Simulation summary

| compound | space group | case | method | remark | result | lab value |
|---|---|---|---|---|---|---|
| magnesium tin nitride | I-42d | uniaxial strain ε = -2% along [100] | DFT-HSE06 | - | computed band gap 2.15 eV | unstrained MgSnN2 (alloy, Fm-3m): band gap = 2.3 eV |
| MnInAl | P42/mmc | - | AM05 | not the ground state | density of states N(E) averaged over approximately EF ± 0.2 eV 0.522 states/eV per atom; degree of spin polarisation around EF -10.65 %; largest single-site spin moment (m_max) 1.736 Bohr magnetons | - |
| ordered W0.8Mo0.2 | P-1 | - | DFT-r2SCAN | - | density of states N(E) averaged over approximately EF ± 0.4 eV 0.464 states/eV per atom | - |
| GeO2 | Pna21 | +0.5% uniaxial strain along [100] | DFT-PBEsol | without LO-TO splitting | highest phonon wavenumber at q = 0 (without LO–TO splitting) 910 cm-1 | unstrained GeO2 (rutile-type, P42/mnm): highest zone-centre phonon = 873 cm⁻¹ (300 K, micro-Raman spectroscopy) |
| Zr2VCrGe2 | Immm | - | TASK | - | computed band gap 0.00 eV | - |
| HfTaNb | Imma | - | DFT-HSE06 | - | volume per atom 19.9 Å³/atom | - |
| ordered Mg0.4Zn0.6S0.8Se0.2 | I-4m2 | - | DFT-r2SCAN | without LO-TO splitting | highest phonon wavenumber at q = 0 (without LO–TO splitting) 401 cm-1 | - |
| BeCdSeTe | Pmm2 | uniaxially strained by +1.5% along [001], zero transverse strain | DFT-PBEsol | - | computed min. direct gap 0.883 eV | - |
| BaHfSiO5 | C2/c | - | DFT-PBEsol | doubtful: two programs disagree under PBEsol | mh* (harmonic average over directions) 1.449 mₑ | - |
| ordered In0.25Ga0.75P0.25Sb0.75 | R3m | - | DFT-r2SCAN | - | lattice constant a 8.572 Å; lattice constant c 10.55 Å; crystal density 5.343 g/cm^3; average nearest-neighbour interatomic distance 2.542 Å; average distance from Ga to its 4 nearest neighbors 2.603 Å | - |
| tetragonal germanium monophosphide | I4mm | - | DFT-PBEsol | - | bulk resistivity × MFP, basal plane 7.791 10⁻¹⁶ Ω m²; (ρλ)_c 56.69 10⁻¹⁶ Ω m² | - |
| ordered TiMoS0.5Se3.5 | P3m1 | - | GFN1-xTB (tight binding) | doubtful: it relaxed to a cell whose proportions differ from the given one's by over 8% | computed band gap 0.00 eV | - |
| carborundum | P-6m2 | at p = 3 GPa | PBEsol on HSE06 bands + SOC | - | isotropic average of the electron mobility at room temperature 254.2 cm²/Vs; electron mobility in the ab plane at room temperature 324.1 cm²/Vs; μe,∥c (300 K) 114.3 cm²/Vs; hole mobility at room temperature averaged over x, y and z 81.72 cm²/Vs; μh in the basal plane at room temperature 94.10 cm²/Vs; c-axis hole mobility at room temperature 56.94 cm²/Vs | SiC (4-layer polytype, P63mc) at ambient pressure: electron mobility = 900 cm²/(V s) (300 K, handbook's upper value for pure samples); SiC (4H, P63mc): hole mobility = 115 cm²/(V s) (298 K, undoped); SiC (4H, P63mc) at ambient pressure: electron mobility = 0.1 m²/(V s) (along c), hole mobility = 120 cm²/(V s) (in the basal plane, 298 K), hole mobility = 120 cm²/(V s) (along c, 298 K); SiC (6H, P63mc): electron mobility = 400 cm²/(V s) (in the basal plane, 300 K, donor density 1e16 cm-3) |
| V2MoSi2 | P4/mbm | - | DFT-r2SCAN | - | volume per atom 13.4 Å³/atom | - |
| Ti3Ru | Fm-3m | - | DFT (LDA) | - | volume per atom 14.5 Å³/atom | - |
| NbTaV | Imma | - | SevenNet-l3i5 (machine-learned potential) | - | volume per atom 17.3 Å³/atom | - |
| ordered Ga2Se2.5S0.5 | Cm | - | optB88-vdW | - | electron effective mass m* 0.22 mₑ | - |
| RbKZn2Bi2 | P-3m1 | - | DFT-PBEsol | - | incompressibility 24 GPa | - |
| SrPbCu4O4 | I-4m2 | - | MACE-MPA-0 (machine-learned potential) | doubtful: the cell and its end members may not have kept one structure | energy relative to the composition-weighted average of SrCu2O2 and PbCu2O2 in their I41/amd forms -1.386 meV per atom | - |
| PdIn2 | I4/mcm | +1.6% (100) biaxial strain | DFT-r2SCAN | - | lowest optical phonon frequency at Γ (imaginary shown as negative) 70.39 cm-1 | - |
| L21 FeCo2Ge | - | - | r2SCAN+SOC | - | computed band gap 0.00 eV | - |
| Pb4CGe3 | P3m1 | - | PET-OMAD-S (machine-learned potential) | without LO-TO splitting | highest phonon wavenumber at q = 0 (without LO–TO splitting) 426 cm-1 | - |
| YZnNiGe2 | F222 | - | DFT-PBEsol | - | volume per atom 16.4 Å³/atom | - |
| CsLiHgF6 | P3m1 | - | r2SCAN+rVV10 | doubtful: the average over energy may be far from the value at the Fermi level itself, and can even change the other way | density of states N(E) averaged over approximately EF ± 0.2 eV 0.867 states/eV per atom | - |
| ordered Ba0.5Ca0.5Cu2Si2N | Cmmm | - | PET-OMAD-S (machine-learned potential) | - | Hill shear modulus 40.52 GPa; E_VRH 107.3 GPa; highest Γ-point phonon frequency of the simulation cell 994.0 cm-1; Poisson's ratio (Voigt–Reuss–Hill average) 0.325; longitudinal wave velocity of the polycrystalline aggregate 5.518 km s⁻¹; polycrystalline shear wave velocity 2.812 km s⁻¹ | - |
| CsCd4Bi3 | P4/mmm | - | DFT (LDA) | doubtful: it relaxed to a cell whose proportions differ from the given one's by over 8% | density of states N(E) averaged over approximately EF ± 0.2 eV 0.215 states/eV per atom | - |
| Mo8CrW | P-1 | - | DFT-r2SCAN | - | density of states N(E) averaged over approximately EF ± 0.4 eV 0.635 states/eV per atom; highest Γ-point phonon frequency of the simulation cell 274.1 cm-1; energy relative to the composition-weighted average of Mo4Cr and Mo4W in their I4/m forms 6.277 meV per atom | - |
| chalcopyrite CGSe | - | +1% biaxial strain in (100), no Poisson relaxation | DFT-r2SCAN | without LO-TO splitting | highest phonon wavenumber at q = 0 (without LO–TO splitting) 238 cm-1 | unstrained CuGaSe2 (chalcopyrite, I-42d): highest zone-centre phonon = 273 cm⁻¹ (single crystal, E mode, Raman) |
| In5N2PAs2 | Imm2 | - | MACE-MPA-0 (machine-learned potential) | - | incompressibility 70 GPa | - |
| InGa2P2Sb | Imm2 | - | DFT-PBEsol | - | volume per atom 24.4 Å³/atom | - |
| Ta2Nb3CN4 | P3m1 | - | DFT-HSE06 | - | ΔEf -1.09 eV/atom | - |
| Ca2Rh3Mg | R-3m | - | rVV10 | - | ΔEf -0.46 eV/atom | - |